{"formula": "Ag₃LiCl₄", "sg": "No. 12", "xc": "PBE", "energy of formation [eV/atom]": -0.78}
{"formula": "NbTaSc₂O₈", "sg": "No. 8", "xc": "PBE", "remark": "doubtful", "hole mass (harmonic mean over directions) [m_e]": 1.599}
{"formula": "L10 CoPt", "sg": "P4/mmm", "case": "(101) surface, 13.1 Å film", "xc": "EAM (force field)", "surface energy [J/m2]": 2.41}
{"formula": "SnZn₄SiO₈", "sg": "No. 82", "case": "neutral native O interstitial (Oᵢ), 28-atom supercell, referenced to the pure elements", "xc": "MACE-MPA-0 (machine-learned potential)", "defect formation energy [eV]": 1.58}
{"formula": "GaInSSe", "sg": "No. 160", "case": "two-dimensional structure, 3-layer-thick film", "xc": "PBE+D3(BJ)", "mean distance to the nearest neighbour [Å]": 2.513, "height between the outermost atoms [Å]": 21.18, "mean spacing of the layers [Å]": 8.069}
{"formula": "RuB2", "sg": "Pmmn", "xc": "PBEsol", "lattice constant a [Å]": 2.850, "lattice constant b [Å]": 4.625, "lattice constant c [Å]": 4.024, "density [g/cm³]": 7.683, "mean distance to the nearest neighbour [Å]": 1.928, "shortest distance between two atoms [Å]": 1.814, "experimental value": "a = 2.865 Å (neutron powder diffraction, on the paper's own axes), density 7.567 g/cm³ (X-ray)"}
{"formula": "Sb₂TeS₂", "case": "two-dimensional structure", "xc": "LDA", "energy of mixing from Sb2Te3 and Sb2S3 as such sheets [meV/atom]": 38.82}
{"formula": "Ba6SiGeO10", "sg": "I-42m", "xc": "PBE", "mean electron mass [m_e]": 0.47}